DFT results

PBE+D3(BJ) predicts that monoclinic ordered W0.5Mo0.5S1.75Se0.25 [No. 6] (-0.8% biaxial strain in the (001) plane) has a V/N of 17.4 Å³/atom.

LAK gives trigonal barium antimonate [No. 162] a V/N of 16.0 Å³/atom. Experiment gives it a volume of 15.59 Å³/atom (294 K, diffraction).

TPSS gives a sheet of ordered Sb2S1.5Se1.5 (remark: doubtful: it includes the strain energy of another functional's geometry) an enthalpy of formation of -0.26 eV/atom.

GGA-PBEsol gives tetragonal AuLi2AsTe4 [No. 111] an a of 6.172 Å, a unit-cell edge length c of 6.227 Å, a crystal density of 5.573 g/cm3, a ⟨d_NN⟩ of 2.664 Å, a shortest bond length from Au to its first coordination sphere of 2.685 Å and a largest Au–ligand distance in the first coordination shell of 2.685 Å.